First-principles data

## LaCuMo2O6 in P4/mmm
CHGNet 0.3.0 (machine-learned potential) results
volume: 13 Å³/atom

## defect stannite ZnIn2Se4 in I-42m
PBEsol+D3 results
volume: 26 Å³/atom
experimental value: ZnIn2Se4 (I-4): volume 26.60 Å³/atom (diffraction)

## InGaPSb in R3m, +1.5% uniaxial deformation along [11-20]
DFT (PBE) results
volume: 29 Å³/atom

## LiCu5 in P6/mmm
r2SCAN meta-GGA results
volume: 13 Å³/atom

## Pb3LaTa3O12 in R3m, -1% uniaxial deformation along [0001]
DFT (PBEsol) results
volume: 13 Å³/atom

## Sc4O3Se3 in P2/m
DFT (PBE) results
volume: 19 Å³/atom

## SnSi2 in I-4m2, (110)-plane biaxial strain: -1.6%
DFT (PBEsol) results
volume: 24 Å³/atom

## Zn6SSe5 in Cm
PET-OMAD-S (machine-learned potential) results
volume: 22 Å³/atom

## CdZnS2 in P3m1, (10-10)-plane biaxial strain: +2.4%
revPBE results
volume: 25 Å³/atom

## SnGe2SiO8 in C2/m
DFT (PBEsol) results
volume: 10 Å³/atom

## In3GaP4 in R3m
DFT (PBEsol) results
volume: 24 Å³/atom

## B2 TiPt in Pm-3m, at a pressure of 6 GPa
CHGNet 0.3.0 (machine-learned potential) results
volume: 15 Å³/atom
experimental value: TiPt (Pm-3m) at ambient pressure: volume 16.26 Å³/atom (diffraction)

## HfSi2N4 in P21/m
GFN1-xTB (tight binding) results
volume: 13 Å³/atom

## EuPb3 in P4/mmm
DFT (PBEsol) results
volume: 28 Å³/atom
experimental value: EuPb3 (Pm-3m): volume 29.74 Å³/atom (diffraction)

## NaSc2AgO4 in C2/m
DFT (PBE) results
volume: 13 Å³/atom

## ZrNb5CN5 in P4mm
DFT (PBEsol) results
volume: 11 Å³/atom